| compound | space group | case | functional | remark | result | expt. |
|---|---|---|---|---|---|---|
| AlAuK₂I₆ | P4/mmm | at a pressure of 2 GPa | DFT (PBE) | - | volume 36.4 Å^3/atom | - |
| Mo₂V₂O₁₁ | R3̄m | -1.5% axial strain in the [0001] direction | MACE-MPA-0+D3(BJ) (machine-learned potential) | - | volume 15.1 Å^3/atom | - |
| SrTaNb2O6 | Amm2 | - | MACE-MPA-0 (machine-learned potential) | without LO-TO splitting | highest Γ-point phonon frequency 628 cm^-1 | - |
| Ni₅Pd₃Ge₂Si₂ | P3m1 | - | PET-OMat-S (machine-learned potential) | - | second-order elastic constant C44 45.85 GPa; ν_H 0.377; aggregate compressional wave velocity V_P 4.483 km/s; transverse acoustic velocity v_T in polycrystalline form 1.992 km/s; Debye characteristic temperature from elastic data 284.2 K | - |
| Al₄Ba | I4/mmm | at a pressure of 8 GPa | DFT-LDA | - | electronic density of states near the Fermi level (within about 0.2 eV) 0.249 states/eV per atom | - |
| Ag2CO3 | P21/m | +1.2% shear strain between [100] and [010] | HSE06@PBE | - | calculated direct gap E_g,dir 2.585 eV | - |
| PdNi | P3̄m1 | - | SevenNet-l3i5 (machine-learned potential) | - | E_f 0.08 eV per atom | - |
| B2 YMg | - | - | optB88-vdW | - | volume 27.6 Å^3/atom | volume = 27.65 Å³/atom (diffraction) |
| ordered Cd₀.₅Zn₀.₅Te | R3m | - | HSE06@PBE | - | calculated band gap E_g 1.31 eV | - |
| Cs2RbInF6 | Fm-3m | - | DFT (PBE) | - | volume 22.4 Å^3/atom | - |
| rutile TiO2 | P42/mnm | - | PET-OMAD-S+D3(BJ) (machine-learned potential) | - | second-order elastic constant C11 174.7 GPa; second-order elastic constant C12 296.2 GPa; second-order elastic constant C13 161.7 GPa; second-order elastic constant C33 483.6 GPa; second-order elastic constant C44 119.3 GPa | C11 = 273 GPa (rutile, single crystal, 293 K), C12 = 177.96 GPa (rutile, single crystal, 298 K), C13 = 147 GPa (rutile, single crystal), C33 = 484 GPa (rutile, single crystal, 298 K, adiabatic), C44 = 124 GPa (rutile, 298 K) |
| fct iron platinum | - | - | PW91 | - | net magnetic moment μ 1.60 Bohr magnetons per atom | net moment = 1.7 μB/atom |
| Sn₂ZnMgO₆ | Cm | - | DFT (PBE) | - | volume 13.1 Å^3/atom | - |
| ReCl6 | R-3 | -1% uniaxial strain along [0001] | r2SCAN+rVV10 | - | unit-cell edge length a 5.941 Å; lattice parameter c 16.08 Å; ρ 4.043 g/cm^3; mean nearest-neighbour (NN) spacing 2.283 Å; shortest Cl–neighbor distance in the first coordination shell 2.283 Å; longest Cl–X distance (X = first-shell neighbor) 2.283 Å | - |
| Zn₃V | Pm3̄m | biaxially strained by -1.5% in the (001) plane | WC | - | volume 13.0 Å^3/atom | unstrained Zn3V (Pm-3m): volume = 14.24 Å³/atom (diffraction) |
| NiCo₃RuSi₁₀ | Imm2 | - | DFT (r2SCAN) | - | E_f -0.39 eV per atom | - |
| GeSnO4 | P-6m2 | - | DFT (PBEsol) | - | electron effective mass m* 0.30 m_e | - |
| CrAsSe₄ | - | two-dimensional structure, biaxial in-plane strain ε = -3% | DFT (PBEsol) | - | E_vac − E_F 5.22 eV | - |
| ReMoS₄ | Cm | biaxially strained by +0.5% in the (100) plane | PBE+D3(BJ) | - | electronic density of states near the Fermi level (within about 0.2 eV) 0.462 states/eV per atom; elastic strain energy 0.493 meV atom⁻¹; average in-plane stress (tensile positive) 0.926 GPa | - |
| TaPb₂BiO₆ | Pmm2 | - | mBJ | - | harmonic average of the effective mass of holes over crystal directions 1.473 m_e | - |
| Al₂CoRh | P4/mmm | +1.5% axial strain in the [100] direction | DFT (PBE) | without LO-TO splitting | highest Γ-point phonon frequency 367 cm^-1 | - |
| Sb₂CoFeO₆ | R3 | - | PET-OMat-S (machine-learned potential) | - | frequency of the lowest Γ-point optical mode (negative values denote imaginary frequencies) 80.72 cm^-1 | - |
| GaIn₄P₂Sb₃ | R3m | - | PBE+D3(BJ) | doubtful | Voigt–Reuss–Hill shear modulus 18.79 GPa; isotropic Young's modulus in the Voigt–Reuss–Hill (VRH) scheme 50.27 GPa; ν_H 0.337; H_V (empirical estimate) 2.838 GPa; aggregate compressional wave velocity V_P 3.815 km/s; transverse acoustic velocity v_T in polycrystalline form 1.891 km/s | - |
| willemite-II silicon nitride | I4̄3d | - | DFT (PBEsol) | - | frequency of the lowest Γ-point optical mode (negative values denote imaginary frequencies) 273.1 cm^-1; average electronic part of the relative permittivity 4.731 | Si3N4 (amorphous): electronic permittivity = 4.2 |
| CeLaBr₆ | P6̄ | -1% axial strain in the [112̄0] direction | DFT (PBE) | - | largest on-site spin moment 0.957 μ_B; elastic strain energy 0.281 meV atom⁻¹; axial stress under uniaxial loading (tensile positive) -0.211 GPa | - |
| 3R-cuprous aluminate | - | - | PBEsol+U+D3 | - | electron effective mass m* 0.60 m_e | - |
| TaHg3 | Pm-3m | - | SevenNet-0 (machine-learned potential) | - | E_f 0.45 eV per atom | - |
| MoW₂S₅Se | Cm | -1% axial strain in the [010] direction | DFT (PBE) | doubtful | electron effective mass m* 0.55 m_e | - |
| ordered WS₀.₅Se₁.₅ | P3m1 | biaxially strained by -3.6% in the (0001) plane | HSE06@PBE | - | calculated direct gap E_g,dir 2.106 eV | - |
| CrTiN₂ | P3̄m1 | - | PET-OMat-S (machine-learned potential) | - | Voigt–Reuss–Hill shear modulus 137.2 GPa; isotropic Young's modulus in the Voigt–Reuss–Hill (VRH) scheme 342.1 GPa; second-order elastic constant C11 425.3 GPa; second-order elastic constant C12 134.2 GPa; second-order elastic constant C13 145.8 GPa; second-order elastic constant C33 336.5 GPa | - |
| Ru₅MnNb₂C₂ | P4/mbm | - | DFT (PBE) | - | volume 12.8 Å^3/atom | - |
| strontium magnesium fluoride | Cmc2₁ | biaxially strained by -1% in the (001) plane | DFT (PBE) | - | elastic strain energy 1.139 meV atom⁻¹; average in-plane stress (tensile positive) -1.101 GPa | - |